Formula & Space group & System & Theory & Remark & Result & experimental value \\
\hline
pyrite-type magnesium ditelluride & Pa-3 & - & BLYP & - & calculated direct band gap 1.196 eV & - \\
CuNb & I41/amd & - & PET-MAD-S 1.6 (machine-learned potential) & - & V/N 15.1 A^3/atom & - \\
TaTiCN & P4/mmm & - & PET-OMAD-S (machine-learned potential) & - & elastic stiffness coefficient c44 119.4 GPa; Poisson's ratio ν_H in the Hill approximation 0.264; polycrystalline longitudinal sound velocity 6.987 km/s; polycrystalline shear wave velocity 3.958 km/s; θ_D from elastic constants 604.0 K & - \\
calcite-type GaBO3 & R-3c & - & PBE & - & average electron effective mass 0.53 m0 & - \\
diamond cubic elemental tin & - & -2% uniaxial strain along [111] & PBEsol & - & V/N 34.6 A^3/atom & unstrained Sn (Fd-3m): volume 34.19 Å³/atom (diffraction) \\
cesium hexafluoroniobate(V) (CsNbF6) & R-3 & - & PBEsol & without LO-TO splitting & highest-frequency Γ mode without LO–TO splitting 658 cm⁻¹ & - \\
zinc-blende CdTe & F-43m & -3% uniaxial strain along [001] & Stillinger-Weber (force field) & - & energy relative to the unstrained structure 3.128 meV/atom; σ (uniaxial, tension positive) -0.952 GPa & - \\
hcp ruthenium metal & - & - & LDA & - & wavenumber of the lowest-lying optical phonon at the Brillouin zone centre (negative if imaginary) 199.7 cm⁻¹ & - \\